First-principles data

## gallium(III) arsenide, in the GaP lattice
LDA results
remark: without LO-TO splitting
highest optical phonon frequency at Γ: 314 cm-1
measured: unstrained GaAs (F-43m): highest zone-centre phonon = 268.2 cm⁻¹ (far-infrared ellipsometry)

## ordered Sc0.25In0.75N in Pm-3m, -4.5% biaxial strain in (001), no Poisson relaxation
MACE-MPA-0+D3(BJ) (machine-learned potential) results
remark: without LO-TO splitting
highest optical phonon frequency at Γ: 580 cm-1

## 3R-MoSSe in R3m, +1% biaxial strain in the (0001) plane
PBE+D3(BJ) results
remark: without LO-TO splitting
highest optical phonon frequency at Γ: 430 cm-1
measured: MoSSe (P3m1): highest zone-centre phonon = 442 cm⁻¹ (film, 1 layer, 10 K, Raman)

## arsenic(III) selenide, two-dimensional structure, ε_biax = +1.6% in plane
PBEsol results
remark: without LO-TO splitting
highest optical phonon frequency at Γ: 289 cm-1

## monoclinic indium monoselenide, biaxially strained by +1.5% in the (010) plane
PBE+D3 results
remark: doubtful: it relaxed to a cell whose proportions differ from the given one's by over 8%; without LO-TO splitting
highest optical phonon frequency at Γ: 211 cm-1
measured: unstrained InSe (γ (3R), R3m): highest zone-centre phonon = 225 cm⁻¹ (single crystal, A1 nonpolar mode, Raman scattering)

## V5P4Br4 in Cm
MACE-MPA-0 (machine-learned potential) results
remark: without LO-TO splitting
highest optical phonon frequency at Γ: 303 cm-1

## monoclinic hafnium dioxide in P2_1/c, pressure: 9 GPa
PBEsol results
remark: without LO-TO splitting
highest optical phonon frequency at Γ: 781 cm-1
measured: HfO2 (P21/c) at ambient pressure: highest zone-centre phonon = 773 cm⁻¹ (Raman scattering)

## indium monosulfide in P-6m2, +3% biaxial strain in (0001), no Poisson relaxation
PET-MAD-S 1.6+D3(BJ) (machine-learned potential) results
remark: without LO-TO splitting
highest optical phonon frequency at Γ: 279 cm-1
measured: unstrained InS (Pnnm): highest zone-centre phonon = 317.6 cm⁻¹ (single crystal, 300 K, Raman scattering)

## LaAg in Pm-3m
PET-OMAD-S (machine-learned potential) results
remark: without LO-TO splitting
highest optical phonon frequency at Γ: 99 cm-1

## Sr2HfZrO6 in I4/m
PBEsol results
remark: without LO-TO splitting
highest optical phonon frequency at Γ: 813 cm-1

## SrMg in Pm-3m
r2SCAN+D4 results
remark: without LO-TO splitting
highest optical phonon frequency at Γ: 173 cm-1

## ScInN2 in P-6m2, +3.6% uniaxial strain along [0001], other dimensions held
PET-OMat-S (machine-learned potential) results
remark: without LO-TO splitting
highest optical phonon frequency at Γ: 523 cm-1

## B5P2As2Sb in Imm2
SevenNet-l3i5+D3(BJ) (machine-learned potential) results
remark: without LO-TO splitting
highest optical phonon frequency at Γ: 715 cm-1

## AlPS4 in I222
LDA results
remark: doubtful: it relaxed to a cell whose proportions differ from the given one's by over 8%; without LO-TO splitting
highest optical phonon frequency at Γ: 582 cm-1

## VPtSi in F-43m
MACE-MPA-0 (machine-learned potential) results
remark: without LO-TO splitting
highest optical phonon frequency at Γ: 264 cm-1

## ordered Ga0.25Al0.75N in P-43m, applied [001]–[110] shear of +3.6%
PBEsol results
remark: without LO-TO splitting
highest optical phonon frequency at Γ: 709 cm-1

## Lu2InN3 in Immm
PBE results
remark: without LO-TO splitting
highest optical phonon frequency at Γ: 519 cm-1

## MgZnSn2O6 in R3
rigid-ion Morse (force field) results
remark: without LO-TO splitting
highest optical phonon frequency at Γ: 753 cm-1

## NiSi2 in Fm-3m
PBEsol results
remark: without LO-TO splitting
highest optical phonon frequency at Γ: 330 cm-1

## diamond cubic tin
vdW-DF2 results
remark: without LO-TO splitting
highest optical phonon frequency at Γ: 146 cm-1
measured: Sn (alpha-Sn, diamond structure, Fd-3m): highest zone-centre phonon = 197 cm⁻¹ (film, Raman spectroscopy)

## HfZrTiO6 in P3m1
PBE results
remark: without LO-TO splitting
highest optical phonon frequency at Γ: 608 cm-1

## Cs4AlVP4 in I222
SevenNet-0 (machine-learned potential) results
remark: without LO-TO splitting
highest optical phonon frequency at Γ: 428 cm-1

## Na2YTe2F in Cmmm
PBE results
remark: without LO-TO splitting
highest optical phonon frequency at Γ: 286 cm-1

## Cu2CdSnS4 in I-42m, on the lattice of Cu2CdSnSe4
PBEsol results
remark: without LO-TO splitting
highest optical phonon frequency at Γ: 271 cm-1

## rock-salt HfC in Fm-3m, -2.4% biaxial strain in the (001) plane
PET-OMat-S (machine-learned potential) results
remark: without LO-TO splitting
highest optical phonon frequency at Γ: 452 cm-1

## CsKCa2P2 in Pmmm
LDA results
remark: without LO-TO splitting
highest optical phonon frequency at Γ: 268 cm-1

## ZrHfO4 in P-4m2, +1% biaxial strain in the (001) plane
PBE results
remark: without LO-TO splitting
highest optical phonon frequency at Γ: 620 cm-1

## AlYO3 in P3m1, pressure: 4 GPa
vdW-DF-cx results
remark: without LO-TO splitting
highest optical phonon frequency at Γ: 697 cm-1

## aluminum antimonide, -0.8% [110] uniaxial strain
PBEsol results
remark: without LO-TO splitting
highest optical phonon frequency at Γ: 313 cm-1
measured: unstrained AlSb (F-43m): highest zone-centre phonon = 319 cm⁻¹ (infrared reststrahlen reflectivity)

## ZrO2 in P42/nmc, +2% biaxial strain in the (110) plane, other dimensions held
PBEsol results
remark: without LO-TO splitting
highest optical phonon frequency at Γ: 615 cm-1
measured: unstrained ZrO2 (tetragonal, P42/nmc): highest zone-centre phonon = 648 cm⁻¹ (powder, Raman spectroscopy)

## Zn6S3SeTe2 in P3m1
PET-OMat-S (machine-learned potential) results
remark: without LO-TO splitting
highest optical phonon frequency at Γ: 314 cm-1

## BiSbSe3, two-dimensional structure
MACE-MPA-0 (machine-learned potential) results
remark: without LO-TO splitting
highest optical phonon frequency at Γ: 213 cm-1